Calculated properties

| Formula | Symmetry | Method | Result | expt. |
|---|---|---|---|---|
| NaLiMoCl6 | No. 163 | r2SCAN+U | site-projected magnetic moment of Mo 1.47 μB | - |
| Hf3Co2Ni | No. 65 | r²SCAN | site-projected magnetic moment of Ni 0.35 μB | - |
| Na3Cr2NpSe6 | No. 12 | r²SCAN | site-projected magnetic moment of Cr 3.10 μB; site-projected magnetic moment of Np 3.59 μB | - |
| Mg15Co | No. 187 | r²SCAN | site-projected magnetic moment of Co 1.89 μB | - |
| La7VO7Se5 | No. 63 | r²SCAN | site-projected magnetic moment of V 1.51 μB | - |
| Ti11Fe4Zn9 | No. 65 | r²SCAN | site-projected magnetic moment of Fe 1.33 μB | - |
| Na2BaCoV2O8 | P-3 | r2SCAN+U | site-projected magnetic moment of Co 2.62 μB; site-projected magnetic moment of V 0.04 μB | Na2BaCoV2O8 (P-3m1): ordered moment 2.2 μB (for Co, 0.3 K, neutron powder diffraction) |
| NaAgVBr6 | No. 5 | r2SCAN+U+rVV10 | site-projected magnetic moment of Ag -0.30 μB; site-projected magnetic moment of V 1.81 μB | - |
| Co2Pd9Au | No. 123 | r²SCAN | site-projected magnetic moment of Co 2.35 μB | - |
| C28H20CoN8O12 | No. 5 | r2SCAN+rVV10 | site-projected magnetic moment of Co 2.53 μB | - |
| Ta2MoCo | No. 225 | r²SCAN | site-projected magnetic moment of Ta -0.04 μB; site-projected magnetic moment of Mo -0.03 μB; site-projected magnetic moment of Co 1.40 μB | - |
| hexagonal perovskite barium vanadium trisulfide | - | r²SCAN | site-projected magnetic moment of V 1.13 μB; site-projected magnetic moment of S -0.08 μB | - |
| FrNa4Hg3F12 | No. 204 | r²SCAN | site-projected magnetic moment of Hg 0.11 μB; site-projected magnetic moment of F 0.06 μB | - |
| KLiRuCl6 | P-31c | r2SCAN+rVV10 | site-projected magnetic moment of Ru 1.33 μB; site-projected magnetic moment of Cl 0.05 μB | - |
| KCu2H3Se2O10 | No. 12 | r²SCAN | site-projected magnetic moment of Cu 0.72 μB | - |
| LiCaCrF6 | P-31c | r2SCAN+U | site-projected magnetic moment of Cr 2.41 μB | - |
| NbMn2Co3 | No. 65 | r²SCAN | site-projected magnetic moment of Nb -0.31 μB | - |
| MgVRhIr | No. 216 | r²SCAN | site-projected magnetic moment of V 0.79 μB; site-projected magnetic moment of Rh 0.24 μB | - |
| CaMnCmTiO6 | Pc | r2SCAN+U | site-projected magnetic moment of Mn -3.28 μB; Cm magnetic moment 6.38 μB; site-projected magnetic moment of Ti -0.04 μB | - |
| CuRuTeO6 | No. 15 | r²SCAN | site-projected magnetic moment of Cu 0.60 μB; site-projected magnetic moment of Ru 1.21 μB | - |
| Mo5Cr | No. 65 | r²SCAN | site-projected magnetic moment of Cr 1.13 μB | - |
| MnPtO4 | No. 65 | r2SCAN+U | site-projected magnetic moment of Mn 2.77 μB | - |
| Tl2UPuO6 | Fm-3m | r²SCAN | site-projected magnetic moment of U 0.05 μB; site-projected magnetic moment of Pu 3.55 μB | - |
| Sc6Ga2N | Fm-3m | r²SCAN | site-projected magnetic moment of Sc 0.08 μB | - |
| TaRu2Te6 | No. 12 | r2SCAN+rVV10 | site-projected magnetic moment of Ru 0.06 μB; site-projected magnetic moment of Ta 0.12 μB | - |
| CoNi3Pd | No. 11 | r²SCAN | site-projected magnetic moment of Co 2.08 μB; site-projected magnetic moment of Pd 0.24 μB | - |
| Sr2RhZrO6 | C2/m | r²SCAN | site-projected magnetic moment of Rh 0.50 μB | - |
| Fe3CoP4 | No. 6 | r²SCAN | site-projected magnetic moment of Co -0.16 μB | - |
| Rb2KNpO4 | No. 12 | r²SCAN | site-projected magnetic moment of Np 1.74 μB | - |
| Gd4PtSi3 | Pm | r²SCAN | site-projected magnetic moment of Pt -0.06 μB | - |
| Gd3WO6Cl3 | No. 176 | r²SCAN | site-projected magnetic moment of Gd 6.88 μB | - |
| RhPt9Sn2 | No. 123 | r²SCAN | site-projected magnetic moment of Rh 1.30 μB | - |